Simulation summary

Ti2TaSi2 [P4/mbm, No. 127], (211) surface plane | r2SCAN meta-GGA (remark: on (211), with the saddle 1.03 eV below the gas) | barrier to splitting gaseous H2O in r2SCAN: 0.00 eV
eulytine (Bi4Si3O12) | HSE06 hybrid DFT | theoretical least direct gap: 5.40 eV | theoretical band gap with spin-orbit coupling: 4.73 eV; vs measured: optical gap = 4.35 eV (single crystal, transmission cut-off wavelength)
Sc4AlN3 [P63/mmc, No. 194], (10-12) surface plane | r2SCAN meta-GGA | work function: 3.0 eV
CaSiF6 [R-3, No. 148] | HSE06 hybrid DFT | theoretical least direct gap: 9.71 eV | density: 2.49 g/cm³ | energy above competing phases: -68 meV/atom; vs measured: CaSiF6 (phase not stated): density = 2.66 g/cm³ (291 K)
PbGe7O16 [Immm, No. 71] | r2SCAN meta-GGA | volume: 10 Å³/atom
SrMg7Zn56O64 [Cm, No. 8] | r2SCAN meta-GGA | net moment: 0.0 μB/atom
distorted-rutile NbO2 [I41/a, No. 88] | HSE06 hybrid DFT | theoretical least direct gap: 1.64 eV
CrVMoO7 [P-1, No. 2] | r2SCAN+U | net moment: 0.0 μB/atom
CaH2P2O7 [C2/c, No. 15] | r2SCAN meta-GGA | net moment: 0.0 μB/atom
GaGeO3 [P-31m], V on Ga's site | the study of a defect (r2SCAN, along one configuration coordinate) | width of the defect's emission band at half its height, at 300 K: 0.59 eV | defect's Huang-Rhys factor: 8.5
defect chalcopyrite HgIn2Te4 [I-4, No. 82] | evGW0 from r2SCAN | least direct gap by evGW0: 1.52 eV; vs measured: band gap = 0.86 eV (defect chalcopyrite (uncertain), 298 K)
Zr4CuO2 [Cmcm] | r2SCAN meta-GGA | shear modulus: 80 GPa | Young's modulus: 209 GPa
ErTaO4 [P2/c, No. 13] | r2SCAN meta-GGA | density: 9.53 g/cm³ | energy above competing phases: -69 meV/atom
MoSeS [P-3m1] | r2SCAN+D4 | shear modulus: 28 GPa | Young's modulus: 70 GPa
AuGe2Si21O48 [C2] | PBE0 | energy of formation: -2.6 eV/atom
Pd2AuBi [Fm-3m, No. 225], (210) surface plane | RPBE | surface energy: 0.6 J/m2
NaCl-type ThGe | DFT (PBEsol) | net moment: 0.0 μB/atom
CaGdO2 [R-3m, No. 166], Co at an interstitial site (Co_i) | r2SCAN meta-GGA (remark: with one O atom pushed out of its site) | volume that one added Co atom takes up: 33.3 Å³
Na2ZnO2 [P21/c, No. 14] | HSE06 hybrid DFT | theoretical band gap: 3.1 eV
TaVMo2B4 [Cm, No. 8] | r2SCAN meta-GGA | theoretical band gap: 0.0 eV
Cs2CuNbS4 [Fddd, No. 70] | r2SCAN meta-GGA | net moment: 0.0 μB/atom
Sc3InS6 [C2/c, No. 15] | r2SCAN meta-GGA | energy of formation: -1.8 eV/atom
CdZn2S3 [C2221], (301) surface | r2SCAN meta-GGA | surface energy: 0.5 J/m2
Fe3Al2Si3 [P-1, No. 2], K at an interstitial site (K_i) | r2SCAN meta-GGA (remark: with one Al atom pushed out of its site, with the framework broken) | binding energy of one added K atom: -7.55 eV